HSE06 predicts that Cd5ZrSc4 (P4/mmm, No. 123) has an atomic volume of 21.9 A^3/atom.
r²SCAN gives FeAu2In (Pmmm) (-1.5% uniaxial strain along [100]) a net magnetization of 0.00 μB per atom.
PBEsol predicts that AlAgMg2Te4 (I-42m, No. 121) ((100) biaxial strain, ε = -1%) has an electron band mass of 0.14 m₀.
HSE06 predicts that HoPo (I4/mmm) (+1% biaxial strain in the (001) plane) has a calculated energy gap of 0.00 eV.
r²SCAN gives MgCd3Se3Te (Pmm2) (+1% biaxial strain in the (001) plane) (remark: doubtful: the average over energy may be far from the value at the Fermi level itself, and can even change the other way) a DOS near EF (about ±0.2 eV) of 0.115 states/eV per atom.
optPBE-vdW predicts that Cu2Rh3 (R-3m, No. 166) has an E_form of 0.03 eV per atom.
r2SCAN+D3(BJ) gives Bi4Se3Te3 (R3m) an atomic volume of 31.9 A^3/atom.
PBEsol+D3(BJ) predicts that CsAlS2 (C2/c) (on the lattice of CsAlSe2) (remark: doubtful) has a mh* (harmonic average over directions) of 2.594 m₀.
r2SCAN+D3(BJ) predicts that C6H12N3OP (R3m) (at 8 GPa) has a mh* (harmonic average over directions) of 1.876 m₀.
PBEsol gives Cr3Ta4C7 (R3, No. 146) (120° magnetic order) a DOS near EF (about ±0.4 eV) of 0.466 states/eV per atom and a highest spin moment of any atom of 0.017 Bohr magnetons.
PET-OMat-S (machine-learned potential) gives CaZn (Pm-3m) an isotropic aggregate VP of 4.104 km/s, a vt (polycrystal) of 2.478 km/s and a θD from the mean sound velocity of 278.7 K.
AM05 predicts that NbNi7 (Fm-3m) has a net magnetization of 0.07 μB per atom.
HSE06+BSE predicts that Nb2Cd2O7 (C2/m, No. 12) (at the lattice parameters of Ca2Nb2O7) has an electron–hole binding energy of the lowest direct excitonic state of 0.934 eV, an EX (lowest bright state) of 3.944 eV and a refractive index at λ = 589 nm from the Bethe–Salpeter equation of 2.079.
r²SCAN gives GaS (R-3m) a mh* (harmonic average over directions) of 0.529 m₀.
r²SCAN predicts that body-centered cubic W (under uniaxial strain of -1.5% in the [110] direction) has a DOS near EF (about ±0.2 eV) of 0.392 states/eV per atom, a mean magnitude of the group velocity on the Fermi surface of 8.461 10⁵ m/s, a total energy per atom referenced to zero strain of 5.383 meV/atom and a uniaxial stress (tension positive) of -6.869 GPa.
HSE06 predicts that MnCo3Pt2Ni2 (P-4m2) (at 12 GPa) has a DOS near EF (about ±0.2 eV) of 0.358 states/eV per atom, a spin polarisation near the Fermi level of -36.09 % and a highest spin moment of any atom of 4.010 Bohr magnetons.
HSE06@PBE gives MoW3Se6Te2 (Pmm2, No. 25) (under +6.75% shear between [010] and [001]) a calculated energy gap of 1.28 eV.
When C34H22S4 (C2/m) at ambient pressure is measured, the volume is 11.16 Å³/atom (150 K, diffraction). rVV10 gives C34H22S4 (C2/m) (at 1.5 GPa) an atomic volume of 9.9 A^3/atom.
MACE-MPA-0 (machine-learned potential) predicts that V4Cr (R-3m) has an elastic stiffness constant C44 of 79.59 GPa, a Poisson's ratio νH in the Hill approximation of 0.389, an isotropic aggregate VP of 6.622 km/s, a vt (polycrystal) of 2.819 km/s and a θD from the mean sound velocity of 404.6 K.
LDA predicts that VCr7 (I4/mmm) (at 2 GPa) has a DOS near EF (about ±0.2 eV) of 0.617 states/eV per atom.
PET-OMat-S+D3(BJ) (machine-learned potential) predicts that In4C2SSe (I-4, No. 82) has an E_form of 0.15 eV per atom.
HSEsol predicts that Si2SSe3 (C2/m, No. 12) (C2/m configuration, 0% heteroatomic pairs) (remark: doubtful: it includes the strain energy of another functional's geometry) has a relative energy vs. Cm ordering of 0.541 meV/atom.
Experiment gives MnO (Fm-3m) at ambient pressure an ordered moment of 4.79 μB (for Mn). N12 predicts that MnO (Cm) (at 4 GPa) has a highest spin moment of any atom of 4.033 Bohr magnetons.
PBEsol predicts that Pt4Mn3Fe (I4/mmm) (remark: not the ground state; without LO-TO splitting) has a highest-frequency Γ mode without LO–TO splitting of 266 cm⁻¹.